First-principles data

Within DFT (r2SCAN), hexagonal Sc2CBr (space group P6_3/mmc, No. 194) is found to have a formation energy of -1.2 eV/atom.
Within DFT (r2SCAN), tetragonal CsFe2PTe (space group I4mm, No. 107) is found to have a formation energy of -0.5 eV/atom.
Within DFT (r2SCAN), Mn2Ni3Ge (space group I4/mmm) is found to have a formation energy of -0.3 eV/atom.
layered LiCrO2 (space group R-3m) was studied in r2SCAN+U, where its formation energy equals -2.4 eV/atom.
tetragonal aluminium oxyfluoride (AlOF) (space group I4/mmm, No. 139) was studied in DFT (r2SCAN), where its formation energy equals -3.5 eV/atom.
trigonal Co5Si2 (cobalt silicide) (space group P-3m1, No. 164) was studied in DFT (r2SCAN), where its formation energy equals -0.2 eV/atom.
Within DFT-PBE, FeSn2 (space group I4/mcm) is found to have a formation energy of 0.0 eV/atom.
Within DFT (r2SCAN), Be3Co2S5 (space group I-4m2) is found to have a formation energy of -0.9 eV/atom.
Within DFT (r2SCAN), tetragonal SrGeO4H2 (space group I-42d, No. 122) is found to have a formation energy of -2.0 eV/atom.
Within DFT (r2SCAN), tetragonal Mn2Co4BeSi (manganese cobalt beryllium silicide) (space group P4/mmm, No. 123) is found to have a formation energy of -0.3 eV/atom.
HfCoNi (space group I4mm) was studied in DFT (r2SCAN), where its formation energy equals -0.2 eV/atom.
Sr2CoO3 (space group P42/mcm) was studied in DFT (r2SCAN), where its formation energy equals -2.2 eV/atom.
Within r2SCAN+U, LiNbO3-type FeScO3 is found to have a formation energy of -2.8 eV/atom.
Within DFT (r2SCAN), Heusler Ni2MnSn (space group Fm-3m) is found to have a formation energy of -0.2 eV/atom. Experimentally, it has a formation enthalpy of -119 kJ/mol (give or take 0.03, by high-temperature direct reaction calorimetry).
Within DFT (r2SCAN), tetragonal NdMn2Si2 (neodymium manganese silicide) (space group I4/mmm, No. 139) is found to have a formation energy of -0.6 eV/atom.
tetragonal La2CoO4 (space group I4/mmm) was studied in DFT (r2SCAN), where its formation energy equals -2.9 eV/atom.